Calculated properties

NdAgSb₂ [P4/nmm] by r2SCAN+rVV10 → volume 25.5 Å³ per atom
Ba₂MgCd₃Sb₄ [P3m1] by DFT (PBE) → volume 33.2 Å³ per atom
Cs3LuCl6 [P21/c] by r2SCAN meta-GGA → volume 37.8 Å³ per atom
Os2MnGe [Fm-3m] by r2SCAN meta-GGA → volume 13.5 Å³ per atom
Mg₃Ni₄O₈ [R3̄m] by r2SCAN+U → volume 9.6 Å³ per atom
Na₂PbS₂ [Pbcn] by r2SCAN+rVV10 → volume 24.5 Å³ per atom
Co₂SnS₄ [I4̄2m] by r2SCAN meta-GGA → volume 21.5 Å³ per atom
SrMn2O4 [P21/m] by r2SCAN meta-GGA → volume 13.2 Å³ per atom
TlCuCl2F [Cmme] by r2SCAN+rVV10 → volume 20.1 Å³ per atom
Hg₂NiWO₆ [P1] by r2SCAN meta-GGA → volume 14.6 Å³ per atom
Ca₂Ni₃F₁₂ [R3̄] by PBE+U → volume 13.6 Å³ per atom
La4O4Se3 [Amm2] by r2SCAN+rVV10 → volume 20.9 Å³ per atom [experimental value: volume 21.19 Å³/atom (diffraction)]